First-principles data

* FeCN2 [P-6m2]: LDA near-Fermi-level density of states (DOS, window half-width ≈ 0.4 eV) 0.425 states/eV per atom, maximum site-projected spin moment 3.394 μ_B
* Hf2ZrMoN4 [Pmmm]: PBEsol near-Fermi-level density of states (DOS, window half-width ≈ 0.2 eV) 0.407 states/eV per atom, G_VRH 124.2 GPa, polycrystalline Young's modulus (Hill) 326.5 GPa, VRH Poisson's ratio 0.314, longitudinal sound velocity vl (polycrystalline) 6.394 km s⁻¹, transverse sound velocity vt of the polycrystalline aggregate 3.330 km s⁻¹
* PtNi3O6 [R3, #146]: PBEsol net magnetization 0.00 μB/atom
* RbKLi2Se2 [P4mm, #99], -1.5% biaxial strain in the (110) plane: MS1 volume 25.3 Å^3/atom
* FrRbK2OCl2 [I4mm, #107]: PBEsol volume 31.9 Å^3/atom
* MgWCl6 [R-3, #148]: PBEsol+U near-Fermi-level density of states (DOS, window half-width ≈ 0.2 eV) 1.239 states/eV per atom
* LaPtGe3 [I4mm, #107], +3% uniaxial strain along [001], other dimensions held: r2SCAN (remark: without LO-TO splitting) highest-frequency Γ mode without LO–TO splitting 218 1/cm
* CuCl3 [C2/m], -3.6% uniaxial strain along [001], other dimensions held: r2SCAN+D4 computed band gap 0.80 eV
* ZrP2O6F2 [P-3m1, #164]: rVV10 bulk modulus B0 38 GPa
* CrW2CN2 [C2, #5], at 5 GPa: HSE06 near-Fermi-level density of states (DOS, window half-width ≈ 0.2 eV) 0.184 states/eV per atom, spin polarization P close to the Fermi level 68.31 %, maximum site-projected spin moment 2.242 μ_B
* RbKAu2SeS [Amm2, #38], -1% biaxial strain in the (001) plane: PET-MAD-S 1.6 (machine-learned potential) volume 30.2 Å^3/atom
* ScHfSbO6 [P312]: PBEsol volume 12.1 Å^3/atom
* Ba2La2InGa3Al4 [I4mm]: PBEsol minimum optical phonon frequency ω_min at the Γ point (imaginary modes negative) 59.46 1/cm
* Nb4TaMo [P-3m1]: MACE-MPA-0 (machine-learned potential) minimum optical phonon frequency ω_min at the Γ point (imaginary modes negative) 123.6 1/cm
* cadmium telluride, +1% biaxial strain in the (110) plane: r2SCAN minimum optical phonon frequency ω_min at the Γ point (imaginary modes negative) 132.4 1/cm, Tr(κL)/3 at 300 K 6.232 W/(m K), lattice thermal conductivity (κxx + κyy + κzz)/3 at 300 K with one isotope per element 6.353 W/(m K); vs measured: unstrained CdTe (F-43m): thermal conductivity = 0.06 W/(cm K) (298 K, approximate value)
* BeAgVO4 [I-4, #82]: PBEsol bulk modulus B0 79 GPa
* ZnZr3 [Cmcm, #63]: optB88-vdW ΔHf -0.08 eV/atom
* Ba2TiSnSe6 [Fm-3m, #225]: r2SCAN volume 27.9 Å^3/atom
* SnSi3Ge2N8 [Pm]: r2SCAN+D3(BJ)-ATM mh* (harmonic average over directions) 1.391 m_e
* CdPbTeO6 [P312, #149]: DD-RSH-CAM computed band gap 3.47 eV
* CdHg5Se3Te3 [P3m1]: PET-OMAD-S (machine-learned potential) ΔHf -0.19 eV/atom
* Sr3SSe2 [P-3m1, #164], +1% uniaxial strain along [1-100], other dimensions held: LAK energy relative to the unstrained structure 0.621 meV atom⁻¹, uniaxial stress (tension positive) 0.873 GPa
* Au2In3Sn [P-4m2, #115]: HISS volume 23.8 Å^3/atom
* SrGeSO6 [P312]: PBEsol (remark: without LO-TO splitting) highest-frequency Γ mode without LO–TO splitting 777 1/cm
* Cd2SeTe [P4/mmm, #123]: TASK near-Fermi-level density of states (DOS, window half-width ≈ 0.2 eV) 0.153 states/eV per atom, mean Fermi speed 3.855 10⁵ m/s
* SrCa2AgN [P4/mmm, #123]: PBEsol C33 84.15 GPa, C44 23.34 GPa, unscreened plasma energy averaged over polarisation directions 3.304 eV, intraband plasma frequency ωp (E ∥ ab) 3.298 eV, c-axis Drude plasma frequency 3.315 eV, orientation-averaged ρλ product 21.31 10⁻¹⁶ Ω m²
* MgGa2SiN4 [I-42m]: MACE-MPA-0 (machine-learned potential) ΔHf -0.87 eV/atom
* YHOSe [P21/m]: PBEsol bulk modulus B0 66 GPa
* K3AlP2 [Ibam]: HSE06 volume 29.1 Å^3/atom; vs measured: K3AlP2 (P-1): volume = 29.67 Å³/atom (diffraction)
* MoCu [P21/m, #11]: PBEsol electron-phonon coupling constant λ 0.336, electron mean free path at 300 K 8.351 nm
* VO [R-3m]: rev-vdW-DF2 volume 8.8 Å^3/atom; vs measured: VO (Fm-3m): volume = 8.74 Å³/atom (diffraction)
* MoSTe [Cm, #8], -3% uniaxial strain along [010]: rVV10 volume 22.5 Å^3/atom